| Compound | Space group | Functional | Remark | Result | lab value |
|---|---|---|---|---|---|
| K2TiCl6 | I4/m | DFT (r2SCAN) | - | formation energy -2.08 eV atom⁻¹ | K2TiCl6 (Fm-3m): formation enthalpy = -1747 kJ/mol, or -2.012 eV/atom |
| CsYO2 | P63/mmc | r²SCAN+rVV10 | - | magnetic moment per atom 0.00 μB per atom | - |
| KNa2BN2 | I4/mmm | rev-vdW-DF2 | - | magnetic moment per atom 0.00 μB per atom | - |
| Li3TlSe | I4/mmm | DFT (PBE) | - | ρ 5.01 g cm⁻³; decomposition energy (negative if stable) 82 meV per atom; cohesive energy Ec 2.66 eV atom⁻¹; N(EF) 0.10 per eV per atom | - |
| LaIr2Ge2 | I4/mmm | DFT (r2SCAN) | - | average volume per atom 18.8 Å³ per atom | - |
| ordered K0.5Li0.5AlSb | P3m1 | DFT (r2SCAN) | - | highest hole effective mass in any crystal direction 1.13 mₑ; density of states effective mass of holes mdh 1.16 mₑ; separation ΔE between the top valence band and the next lower band at the hole band edge 0.84 eV; closest approach in energy of the top valence band to the next lower band around the VBM 0.68 eV | - |
| OsO2F | Imma | r²SCAN+rVV10 | the magnetic order is undecided | largest atom-resolved magnetic moment 0.08 Bohr magnetons; saturation magnetisation μ_0M_s 0.05 T; absolute spin polarisation at the Fermi level 16 %; FM stabilisation energy against the most favourable competing order 0.0 meV per magnetic atom | - |
| Na3AlF6 | Fm-3m | r²SCAN+rVV10 | - | average volume per atom 12.0 Å³ per atom | Na3AlF6 (P21/c): volume = 11.75 Å³/atom (diffraction) |